{"compound": "monoclinic ordered Si₀.₅Ge₀.₅", "space_group": "C2/m", "system": "-0.75% (100) biaxial strain", "method": "GLLB-SC", "computed band-gap energy [eV]": 0.8, "observed": "Si0.5Ge0.5 (alloy, amorphous): optical gap 1.43 eV (film, hydrogenated a-Si,Ge:H, about 50 at.% Ge, magnetron sputtered, Tauc plot)"}
{"compound": "tetragonal Ge₃ZrO₈", "space_group": "P4̄m2", "method": "GW (G0W0 from PBE)", "computed band-gap energy [eV]": 3.0}
{"compound": "monoclinic ordered PdTe₀.₅Se₁.₅", "space_group": "Pc", "system": "-1.5% (001) biaxial strain", "method": "r2SCAN+rVV10", "computed band-gap energy [eV]": 0.0}
{"compound": "tetragonal RuCoPtRh", "space_group": "P4mm", "method": "DFT-PBEsol", "computed band-gap energy [eV]": 0.0}
{"compound": "tetragonal ordered Hf₀.₂₅Zr₀.₅Ti₀.₂₅Se₂", "space_group": "P4̄m2", "method": "DFT-HSE06", "computed band-gap energy [eV]": 0.9}
{"compound": "tetragonal CsPb₂Br₅", "method": "HSE06@PBE", "computed band-gap energy [eV]": 3.9, "observed": "optical gap 3.4 eV (tetragonal layered, single crystal, UV-vis absorption)"}
{"compound": "SrAgSF", "space_group": "P4/nmm", "system": "-3.6% uniaxial strain along [001], other dimensions held", "method": "HSE06@PBE", "computed band-gap energy [eV]": 2.5}
{"compound": "tetragonal InHF₂", "space_group": "P4/mmm", "system": "-2.4% (001) biaxial strain", "method": "GW (G0W0 from PBE)", "computed band-gap energy [eV]": 3.8}
{"compound": "trigonal ordered In₀.₅Ga₀.₅S₀.₂₅Se₀.₇₅", "space_group": "P3m1", "system": "-3% uniaxial deformation along [112̄0]", "method": "DFT-HSE06", "computed band-gap energy [eV]": 1.4}
{"compound": "orthorhombic LiAuO", "space_group": "Fddd", "system": "-2.25% uniaxial deformation along [100]", "method": "HSE06@PBE", "computed band-gap energy [eV]": 1.4}
{"compound": "trigonal ordered Ga₀.₂₅Al₀.₇₅N", "space_group": "P3m1", "method": "GW (G0W0 from PBE)", "computed band-gap energy [eV]": 4.6, "observed": "Ga0.25Al0.75N (alloy, P63mc): band gap 5.2 eV (film, doped, 295 K, photoluminescence)"}
{"compound": "monoclinic ordered Ge₀.₉₃₇₅Si₀.₀₆₂₅", "space_group": "Pm", "system": "-3% uniaxial deformation along [010]", "method": "DFT (LDA)", "computed band-gap energy [eV]": 0.0}